Calculated properties

At the DFT (PBE) level, InAlPAs in Pmm2 (at 0.5 GPa) (remark: doubtful) shows an average electronic part of the relative permittivity of 10.66.
According to DFT (PBEsol), ordered Ga₀.₅Al₀.₅P₀.₇₅As₀.₂₅ in Pm (remark: doubtful) has an average electronic part of the relative permittivity of 9.986 and a n_avg (long-wavelength limit, mean over directions) of 3.160.
At the DFT (PBE) level, Mg₃CdZn₂Te₆ in P3m1 (remark: doubtful) shows an average electronic part of the relative permittivity of 7.204 and a n_avg (long-wavelength limit, mean over directions) of 2.684.
At the DFT-LDA level, 2H-SnS2 in P-3m1 shows an average electronic part of the relative permittivity of 8.829. Experiment gives it an electronic permittivity of 5.7 (along c, infrared reflectivity).
According to DFT-LDA, rock-salt barium sulfide has an average electronic part of the relative permittivity of 5.139, a n_avg (long-wavelength limit, mean over directions) of 2.267 and a birefringence n∥ − n⊥ relative to the optic axis of 0.000. As measured, it has an electronic permittivity of 4.5 (rock-salt) and a refractive index of 2.155 (at 589 nm).
According to PBE+D3(BJ), ordered SnSe₁.₂₅S₀.₇₅ in Cm (remark: doubtful) has an average electronic part of the relative permittivity of 10.92 and a n_avg (long-wavelength limit, mean over directions) of 3.304.
According to DFT (PBEsol), SnSi4C5 in Imm2 (+1% biaxial strain in the (001) plane, other dimensions held) (remark: doubtful) has an average electronic part of the relative permittivity of 7.809 and a n_avg (long-wavelength limit, mean over directions) of 2.794.
At the DFT (PBEsol) level, t-hafnium oxide ((001) plane strained biaxially by +3%) shows an average electronic part of the relative permittivity of 5.175, a n_avg (long-wavelength limit, mean over directions) of 2.275 and a birefringence n∥ − n⊥ relative to the optic axis of -0.172. Measurements on unstrained HfO2 (phase not stated) find an electronic permittivity of 4 (refractive index squared) and a refractive index of 1.95 (infrared).
According to DFT (PBEsol), Mg₃CTe in Pm3̄m (remark: doubtful) has an average electronic part of the relative permittivity of 12.06.
At the DFT (PBEsol) level, KInTe₂ in I4/mcm (lattice fixed to that of TlInTe₂) (remark: doubtful) shows an average electronic part of the relative permittivity of 8.852 and a n_avg (long-wavelength limit, mean over directions) of 2.975.
According to RPBE, ordered Hf₀.₂₅Zr₀.₇₅O₂ in P4̄2m ((110) plane strained biaxially by -3%) has an average electronic part of the relative permittivity of 5.466 and a n_avg (long-wavelength limit, mean over directions) of 2.338.
According to DFT (PBEsol), MgCd₂SeTe₂ in P3m1 (uniaxial strain ε = -2.4% along [11̄00]) (remark: doubtful) has an average electronic part of the relative permittivity of 7.548 and a n_avg (long-wavelength limit, mean over directions) of 2.747.
At the r²SCAN+D3(BJ)-ATM level, ordered Sn₁.₅Ge₁.₅N₄ in Imm2 (remark: doubtful) shows an average electronic part of the relative permittivity of 6.996 and a n_avg (long-wavelength limit, mean over directions) of 2.645.
At the DFT (PBEsol) level, rhombohedral lithium niobate in R3c shows an average electronic part of the relative permittivity of 5.483. Experiment gives it an electronic permittivity of 4.5 (single crystal, at 1060 nm, square of refractive index at 1.06 um).
According to DFT (PBE), rhombohedral CsGeCl3 in R3m (+1.5% biaxial strain in the (0001) plane, other dimensions held) (remark: doubtful) has an average electronic part of the relative permittivity of 3.488 and a n_avg (long-wavelength limit, mean over directions) of 1.868.
According to DFT (PBEsol), Cd2MgSe3 in I-4m2 (remark: doubtful) has an average electronic part of the relative permittivity of 6.569.
According to DFT (PBEsol), orthorhombic perovskite barium titanate has an average electronic part of the relative permittivity of 6.029 and a n_avg (long-wavelength limit, mean over directions) of 2.455. When it is measured, the refractive index is 2.395 (orthorhombic, at 589 nm, least principal value). When BaTiO3 (tetragonal perovskite, P4mm) is measured, the electronic permittivity is 5.3 (single crystal, ellipsometry).
According to DFT (PBE), CaFCl in P6₃/mmc ((112̄0) plane strained biaxially by +1%) has an average electronic part of the relative permittivity of 2.899 and a n_avg (long-wavelength limit, mean over directions) of 1.703. Experiment gives unstrained CaFCl (P4/nmm) a refractive index of 1.635 (at 589 nm, along c).
At the DFT (PBEsol) level, Hf₄CoIr₃Sb₄ in P4̄3m (remark: doubtful) shows an average electronic part of the relative permittivity of 16.05 and a n_avg (long-wavelength limit, mean over directions) of 4.007.
At the PBE+D3(BJ) level, HfPtS₄ in P2/m ((100) biaxial strain, ε∥ = +2.4%, ε⊥ = 0) (remark: doubtful) shows an average electronic part of the relative permittivity of 11.66 and a n_avg (long-wavelength limit, mean over directions) of 3.415.
According to DFT (PBE), ZrTiO4 in Cmmm (-2.4% biaxial strain in the (100) plane) has an average electronic part of the relative permittivity of 6.396 and a n_avg (long-wavelength limit, mean over directions) of 2.529. In the lab, ZrTiO4 (Pbcn) shows a refractive index of 2.2 (film, at 500 nm).
According to DFT-LDA, 4H-SiC in P63mc (+3.6% biaxial strain in the (0001) plane) has an average electronic part of the relative permittivity of 7.350. When unstrained SiC (4H, P63mc) is measured, the electronic permittivity is 6.56 (in the basal plane).
According to PW91, w-BN in P63mc (+1% biaxial strain in the (10-10) plane) has an average electronic part of the relative permittivity of 4.609 and a n_avg (long-wavelength limit, mean over directions) of 2.147. Measurements on unstrained BN (phase not stated) find a refractive index of 2.1. Measurements on unstrained BN (zincblende, F-43m) find an electronic permittivity of 4.46 (300 K).
According to DFT (PBE), hexagonal lanthanum oxide in P3̄m1 has an average electronic part of the relative permittivity of 4.823, a n_avg (long-wavelength limit, mean over directions) of 2.196 and a birefringence n∥ − n⊥ relative to the optic axis of -0.018. Measurements on La2O3 (P-3m1) find an electronic permittivity of 4 (from refractive index squared) and a refractive index of 2.03 (at 589 nm, only one index listed).